Computed values

formula  space group  system  functional  result  experiment
gallium selenide  #12  on the lattice of GaTe  HSEsol  computed smallest direct gap 1.305 eV  unstrained GaSe (phase not stated): smallest direct gap 2.02 eV (single crystal, 298 K)
lead zirconate  #74  -  TM  computed smallest direct gap 2.244 eV  -
ordered La3CuSi0.5Ge0.5Se7  #143  -3.6% uniaxial strain along [1-100], other dimensions held  r²SCAN  computed smallest direct gap 1.722 eV  -
chalcopyrite magnesium silicon phosphide  -  +1.5% shear strain between [100] and [001]  r2SCAN+D4  computed smallest direct gap 1.602 eV  unstrained MgSiP2 (chalcopyrite, I-42d): band gap 2.34 eV (UV-vis-NIR transmittance)
wolframite-type ScTaO4  P2/c  -3% uniaxial strain along [010]  HSE12s+SOC  computed smallest direct gap 6.173 eV; energy relative to the unstrained cell 6.372 meV/atom; uniaxial stress, positive in tension -5.918 GPa  -
KMg4Bi3  #166  -  HSE  computed smallest direct gap 0.460 eV  -
Mg2Cd2Zn2Te5S  C2  -  DD-r2SCANH  computed smallest direct gap 2.465 eV  -
Ba2Sc2O5  P4/mmm  at 3 GPa  r²SCAN  computed smallest direct gap 1.943 eV  -